crystal, symmetry, functional, volume per atom [Å³/atom], expt.
BaTeO4, I41/a, r²SCAN, 17.0, "BaTeO4 (P21/c): volume 16.71 Å³/atom (295 K, diffraction)"
triclinic C₁₆H₁₈Cu₄I₄N₆, "P-1, No. 2", r²SCAN+rVV10, 12.3, "volume 12.90 Å³/atom (223 K, diffraction)"
gamma-Zn₈Cu₅, -, r²SCAN, 12.8, volume 13.46 Å³/atom (diffraction)
CuZr4Se8, F-43m, r²SCAN, 24.7, -
tetragonal Ca₂Ni₃CuP₄ (calcium nickel copper phosphide), "P-4m2, No. 115", r²SCAN, 14.6, -
YVFe2, P4/mmm, r²SCAN, 16.4, -
monoclinic Tl₃YPu₂Se₆ (thallium yttrium plutonium selenide), "C2/m, No. 12", r²SCAN+rVV10, 29.4, -
monoclinic CsNbS₃ (cesium niobium sulfide), "P2₁/m, No. 11", r²SCAN+rVV10, 28.8, -
monoclinic SrSnBr₄ (strontium tin bromide), "C2/m, No. 12", r²SCAN+rVV10, 35.2, -
rhombohedral Y₃Co₇Si₂ (yttrium cobalt silicide), "R-3m, No. 166", r²SCAN, 14.6, -
Pd7Pt2Ga2, Imm2, r²SCAN, 15.2, -
monoclinic Rb₃PaNp₂Se₆ (rubidium protactinium neptunium selenide), "C2/m, No. 12", r²SCAN+rVV10, 31.6, -